Task: estimate the DFT-r2SCAN result for ordered PdIn0.5Ga0.5 (space group P4/mmm).
Answer: lattice constant a 3.085 Å and c 6.724 Å

Task: estimate the DFT-PBEsol result for the (11-20) face of Ni3AuInBi (space group P3m1) (film thickness 4.4 Å).
Answer: surface energy 0.9 J m-2

Q: What does DFT-r2SCAN give for neutral gallium on the copper site (site 2 of 2) in ordered CuGa0.5Al0.5O2 (space group Pmma) (supercell of 32 atoms)?
A: The mean outward relaxation of the nearest neighbours around the defect is 0.097 Å and the max. displacement of host atoms is 0.099 Å.

Q: What does DFT-r2SCAN give for the (11-20) face of CoNiCu6 (space group R3m) (film thickness 6.2 Å)?
A: The DOS near E_F (about ±0.2 eV) is 0.422 states/eV per atom and the maximum spin magnetic moment on a single atom is 2.138 μB.

Task: estimate the DFT-r2SCAN result for the (010) face of MgAg2SiSSe3 (space group Cm) (film thickness 12.2 Å).
Answer: calculated minimum direct energy gap 1.850 eV

Q: What does rVV10 give for a nickel dopant on a sulfur site (site 3 of 3) in hafnium trisulfide (space group P21/m) (4.17% Ni-doped)?
A: The calculated largest energy gap near the Fermi level is 0.794 eV and the calculated energy gap between occupied and unoccupied states is 0.794 eV.
In the lab, undoped HfS3 (monoclinic P2_1/m, P21/m) shows a band gap of 2.45 eV (single crystal, UV-VIS absorption).

Q: What does DFT-r2SCAN give for a neutral Ir vacancy in SrIr2Si2 (space group I4/mmm) (25-atom cell)?
A: The DOS near E_F (about ±0.4 eV) is 0.286 states/eV per atom.

Task: estimate the DFT-PBEsol result for Cu substituting for Pd (11-fold site) in Pd2Ge (space group P31m) (1 in 18).
Answer: DOS near E_F (about ±0.4 eV) 0.215 states/eV per atom

Task: estimate the DFT-PBEsol result for the (11-20) face of Nb4GaC2P (space group P-6m2) (film thickness 4.8 Å).
Answer: electron work function 3.9 eV

Q: What does PBEsol+DMFT give for Ni3CuAl3 (space group R3m)?
A: The calculated electronic band gap is 0.0 eV.

Q: What does DFT-PBEsol give for a niobium dopant on a chromium site in TaCr2 (space group Fd-3m) (1-in-16 replacement)?
A: The energy of substitution is 0.7 eV.

Q: What does optB88-vdW give for an indium dopant on a selenium site in plumboselite (Pb3SeO5) (space group Cmc21) (1-in-4 replacement)?
A: The calculated largest energy gap near the Fermi level is 1.540 eV and the calculated energy gap between occupied and unoccupied states is 0.245 eV.

Task: estimate the r2SCAN+D3(BJ) result for Hg substituting for Al in Ti2AgAl3 (space group R-3m) (1 in 12).
Answer: DOS near E_F (about ±0.4 eV) 0.510 states/eV per atom, spin polarization near the Fermi level -28.77 %, cell spin magnetic moment 8.198 μB and maximum spin magnetic moment on a single atom 0.919 μB

Q: What does r2SCAN+SOC give for the (001) face of MoIr2 (space group I41/amd) (film thickness 17.3 Å)?
A: The DOS near E_F (about ±0.2 eV) is 0.699 states/eV per atom.

Task: estimate the DFT-HSE06 result for a bromine dopant on a chlorine site in Sb4O5Cl2 (space group P21/c) (1-in-8 replacement).
Answer: calculated largest energy gap near the Fermi level 3.686 eV and calculated energy gap between occupied and unoccupied states 3.686 eV
In the lab, undoped Sb4O5Cl2 (P21/c) shows a band gap of 3.4 eV (powder, UV-vis absorption edge).

Q: What does DFT-PBEsol give for Ti2In3 (space group P4/m)?
A: The V/N is 19 Å³/atom.

Task: estimate the DFT (LDA) result for GeSeTe (space group Pmm2).
Answer: minimum optical phonon frequency ω_min at the Γ point (imaginary modes negative) 24.31 cm^-1

Task: estimate the MACE-MPA-0 (machine-learned potential) result for a neutral hafnium vacancy in ScHf6N8 (space group Fm-3m) (30-atom host supercell, chemical potentials taken from the elemental phases).
Answer: formation enthalpy 4.4 eV

Q: What does DFT-HSE06 give for Br substituting for S in 3R β-CuCNS (space group R3m) (1 in 8) (remark: doubtful: it includes the strain energy of another functional's geometry)?
A: The energy of substitution is 3.6 eV.

Task: estimate the DFT-r2SCAN result for the (100) face of TlSe-type In0.5Ga0.5Te (film thickness 4.1 Å).
Answer: electron affinity 4.5 eV

Q: What does DFT-r2SCAN give for a neutral N vacancy (2-fold site) in Cs2N3Br (space group P4/mbm) (24-atom cell)?
A: The calculated largest energy gap near the Fermi level is 3.694 eV and the calculated energy gap between occupied and unoccupied states is 0.443 eV.

Q: What does DFT-HSE06 give for a tin dopant on an arsenic site (site 6 of 6) in ordered In0.5Ga0.5P0.25As0.75 (space group Pm) (1-in-12 replacement)?
A: The calculated energy gap between occupied and unoccupied states is 0.000 eV.

Q: What does SG4 give for the (10-11) face of Sn4SbP2 (space group R-3m) (film thickness 10.5 Å)?
A: The electron work function is 4.4 eV.

Task: estimate the DFT-r2SCAN result for a niobium dopant on a scandium site (14-fold site) in Mg5Sc3 (space group Cmmm) (1-in-12 replacement).
Answer: DOS near E_F (about ±0.4 eV) 0.774 states/eV per atom